Simulation summary

HSE06 hybrid DFT run on TiRu₂AgAl₂ in Cmmm, No. 65 finished: density of states within about 0.2 eV of the Fermi level = 0.416 states/eV per atom
MACE-MPA-0 (machine-learned potential) run on Ba₂LaZrO₆ in C2/m, No. 12, -1.6% uniaxial strain along [010] finished: energy relative to the unstrained cell = 1.406 meV/atom, uniaxial stress, positive in tension = -1.617 GPa
TPSS run on FrNaHgS2 in I-4m2 finished: mean electron mass = 0.18 electron masses
revM06 run on Rb2N3I in P4/mbm finished: calculated band gap = 6.51 eV
r2SCAN meta-GGA run on ScFeO₃ in R-3c, No. 167 finished: largest spin moment on one atom = 4.077 μB [experiment: ScFeO3 (R3c): ordered moment 3.71 μB (for Fe, roughly, at 5 K)]
r2SCAN+D3(BJ) run on AlGa₃O₄F₄ in P3m1, No. 156 finished: lowest optical phonon at the zone centre (negative if imaginary) = 94.85 cm⁻¹, mean electronic relative permittivity = 2.770, long-wavelength refractive index (mean over directions) = 1.664, birefringence (extraordinary less ordinary index) = -0.052
DFT (PBEsol) run on Ga₅AlN₆ in Cmmm, No. 65 finished: elastic Debye temperature = 763.9 K
DSH run on MgZnS2 in R3m, -4.5% biaxial strain in the (0001) plane finished: calculated band gap = 4.41 eV
r2SCAN meta-GGA run on InAl4N2As3 in I-4m2, on the lattice of GaAl4N2As3 finished: density of states within about 0.2 eV of the Fermi level = 0.098 states/eV per atom
DFT (PBEsol) run on Mg₂CdTeSe₂ in Cc, No. 9 finished: calculated band gap = 1.62 eV
r2SCAN meta-GGA run on Li₂AcBS₄ in I-42m, No. 121 finished: mean electron mass = 0.44 electron masses
DFT (PBEsol) run on SbGa₃P₂As₂ in P3m1, No. 156, at 4 GPa finished: calculated band gap = 0.00 eV
r2SCAN meta-GGA run on SrLaCu₂As₂ in P-3m1, No. 164, on the lattice of SrLaPt2As2 finished: resistivity from phonons at 300 K (in the basal plane) = 69.13 μΩ cm, resistivity from phonons at 300 K (along c) = 573.1 μΩ cm, electron-phonon coupling constant λ = 0.467, electrons' mean free path at 300 K = 3.426 nm
DFT (PBEsol) run on Mg3Hg2O5 in I4/mmm finished: density of states within about 0.2 eV of the Fermi level = 0.095 states/eV per atom
r2SCAN meta-GGA run on Hf₃Rh₂Cu in P4/mmm, No. 123 finished: density of states within about 0.2 eV of the Fermi level = 0.701 states/eV per atom
DFT (PBEsol) run on YCuSnSe₂S in Cc, No. 9 finished: volume = 22.3 Å³ per atom